Calculated properties

compound & space group & system & functional & remark & result & observed \\
\hline
intermetallic TiMo2Cr & P4/mmm & - & HSE06 hybrid DFT & - & wavenumber of the lowest-lying optical phonon at the Brillouin zone centre (negative if imaginary) 161.8 1/cm & - \\
RbTlO & R3m & - & MS0 & - & mean atomic volume 24.7 Å³ per atom & - \\
Sc2InGaN4 & Amm2 & -1.2% uniaxial strain along [100] & r2SCAN meta-GGA & - & strain energy Es 1.119 meV per atom; σ_uniaxial (tensile > 0) -2.051 GPa & - \\
Cr2IrAu5 & I4/mmm & - & r2SCAN+rVV10 & - & total magnetic moment per atom 1.01 μ_B/atom & - \\
cadmium mercury sulfide CdHgS2 & Pmn21 & - & GGA-PBEsol & - & wavenumber of the lowest-lying optical phonon at the Brillouin zone centre (negative if imaginary) 25.18 1/cm & - \\
intermetallic Ni2PtAl3 & Cmmm & - & MACE-MPA-0 (machine-learned potential) & - & mean atomic volume 13.0 Å³ per atom & - \\
Y2SiS & P4/mmm & - & HSEsol & - & mean atomic volume 22.4 Å³ per atom & - \\
K2AuBr3Cl & Amm2 & - & HISS & - & density of states N(E) averaged over approximately EF ± 0.4 eV 0.299 states/eV per atom; highest zone-center phonon frequency of the computed cell 244.5 1/cm & - \\
lanthanum cobalt germanide LaCo2Ge2 & I4/mmm & - & HSE12s+SOC & - & theoretical E_gap 0.00 eV & - \\
lanthanum zinc palladium oxide La2ZnPdO6 & R-3 & - & GGA-PBEsol & - & mean atomic volume 12.2 Å³ per atom & - \\
CuGa3P2Se2 & P-4m2 & - & WC & - & C13 59.45 GPa; C33 111.3 GPa; C44 46.53 GPa; VRH Poisson's ratio 0.290; polycrystalline longitudinal elastic wave velocity vl 5.108 km s⁻¹; aggregate shear-wave velocity VS 2.777 km s⁻¹ & - \\
LiAlSe2 (lithium aluminum selenide) & I-42d & - & MS-B86bl & - & theoretical minimum direct energy gap 3.604 eV & LiAlSe2 (Pna21): band gap = 3.6 eV (powder, optical band gap) \\
TiV2Ru & F-43m & - & SevenNet-0 (machine-learned potential) & - & formation energy from the elements -0.34 eV per atom & - \\
Sn3SbO4F3 & R3 & - & GGA-PBEsol & - & B0 16 GPa & - \\
Pt3Ir3GeSi2 & P-62m & - & r2SCAN meta-GGA & - & mass density 16.35 g cm⁻³; ⟨dNN⟩ 2.402 Å; cell parameter a 6.303 Å; cell parameter along the c axis 3.810 Å; average nearest-neighbor distance at the 11-coordinate Ir site 2.790 Å & - \\
CsYIn2I4Br2 & P1 & +2% uniaxial strain along [001] & GGA-PBEsol & without LO-TO splitting & maximum zone-center phonon frequency (no LO-TO splitting) 176 1/cm & - \\